Computed values

With r2SCAN+rVV10, we obtain for rutile germanium dioxide a bulk modulus of 259 GPa. When GeO2 (P42/mnm) is measured, the bulk modulus is 247 GPa (powder, diamond-anvil X-ray diffraction). Calculations on rubidium hexafluorozirconate (Rb2ZrF6) (P-3m1) with r2SCAN+rVV10 yield a bulk modulus of 32 GPa. With PBE, we obtain for OsTa5B4 (P4/m) a bulk modulus of 283 GPa. Calculations on NiCoTa (Imma) (no spin) with r2SCAN yield a bulk modulus of 262 GPa. Calculations on IrGdSi3 (I4mm) with r2SCAN yield a bulk modulus of 137 GPa. Calculations on InAsF6 (R-3) with r2SCAN+rVV10 yield a bulk modulus of 25 GPa. With r2SCAN, we obtain for PtRhV (Cmmm) a bulk modulus of 243 GPa. With r2SCAN, we obtain for Mg2YSi2 (P4/mmm) a bulk modulus of 74 GPa. With PBE, we obtain for WNbK2O6 (Fm-3m) a bulk modulus of 187 GPa. With r2SCAN+rVV10, we obtain for SrCrB2O6 (R-3) a bulk modulus of 126 GPa. Calculations on magnesium hexafluorozirconate (MgZrF6) (R-3) with r2SCAN yield a bulk modulus of 11 GPa. Calculations on HfBa2S4 (I4/mmm) with r2SCAN yield a bulk modulus of 62 GPa. With r2SCAN, we obtain for Ga3Ni2CoTh3 (P-62m) a bulk modulus of 113 GPa. Calculations on VTaC (Pca2_1) with r2SCAN yield a bulk modulus of 266 GPa. With r2SCAN, we obtain for Pb2Ni3S2 (R-3m) a bulk modulus of 69 GPa. Calculations on Cs2KTlF6 (Fm-3m) with r2SCAN yield a bulk modulus of 35 GPa. With r2SCAN, we obtain for ZrRhGe (Pnma) a bulk modulus of 178 GPa. With r2SCAN, we obtain for Al2TiGe (I4/mmm) a bulk modulus of 118 GPa. With r2SCAN+rVV10, we obtain for CsAlGe3O8 (P42/m) a bulk modulus of 179 GPa. With r2SCAN, we obtain for Al3Zn2Ni4Co (P4/mmm) a bulk modulus of 173 GPa. Calculations on Na2O2 (Immm) with r2SCAN yield a bulk modulus of 52 GPa. With r2SCAN, we obtain for MoVN2 (P6_3/mmc) a bulk modulus of 294 GPa. With r2SCAN+rVV10, we obtain for Tl2IBr (Fm-3m) a bulk modulus of 25 GPa. With r2SCAN, we obtain for YbMgGe (P-62m) a bulk modulus of 57 GPa.